r²SCAN gives SrLa7Cr4Ru4O24 (P1) a volume of 12.1 Å³/atom. PBEsol gives CoNbSi (Pnma) a volume of 13.0 Å³/atom. r²SCAN+rVV10 gives chalcopyrite copper aluminum ditelluride a volume of 27.1 Å³/atom. r²SCAN gives ordered Cs0.5Rb1.5Y2Ti3O10 (P1) a volume of 13.5 Å³/atom. r²SCAN predicts that ZnTaReON3 (P-4m2) has a volume of 11.4 Å³/atom. r²SCAN+rVV10 gives lead lutetium tantalate (Pb2LuTaO6) (R3) a volume of 14.1 Å³/atom. r²SCAN gives Ir7Er3SrSi7 (P4/nmm) a volume of 17.5 Å³/atom. r²SCAN gives NiSe (Cmcm) a volume of 16.2 Å³/atom. Experiment gives NiSe (P63/mmc) a volume of 15.51 Å³/atom (diffraction). r²SCAN predicts that Y8ThC2N4F6 (C2/m) has a volume of 14.8 Å³/atom. r²SCAN+U+rVV10 gives W3Sb2O12 (R32) a volume of 14.2 Å³/atom. HSEsol predicts that ZrThRbP3 (P21/m) has a volume of 25.5 Å³/atom. r²SCAN+rVV10 gives NaV2Mo2O12As (P-1) a volume of 14.6 Å³/atom. r²SCAN gives Zr3La2N6 (C2/m) a volume of 15.4 Å³/atom. r²SCAN gives ordered Ga0.5Al1.5O3 (C2/m) a volume of 9.6 Å³/atom. r²SCAN+rVV10 gives Sn4Pt4SrCs (P4/mmm) a volume of 26.1 Å³/atom. r²SCAN predicts that C3Bi2Se2 (C2/m) (spin-unpolarized) has a volume of 22.6 Å³/atom. r²SCAN gives GaZn3Co12N3 (R-3m) a volume of 10.5 Å³/atom. r²SCAN+rVV10 predicts that HgBe6H12 (R-3) has a volume of 9.5 Å³/atom. r²SCAN+rVV10 gives Ta4C3Sb2 (P-3m1) a volume of 15.7 Å³/atom. r²SCAN predicts that CaGeSiO5 (C2/c) has a volume of 10.8 Å³/atom. r²SCAN gives ScY6GdSi8O28 (P1) a volume of 12.7 Å³/atom. r²SCAN gives VNb11Si11B (Amm2) a volume of 14.9 Å³/atom. r²SCAN gives Pd5Sb (Cmmm) a volume of 15.7 Å³/atom. r²SCAN gives SnNiSm (Pnma) a volume of 21.1 Å³/atom.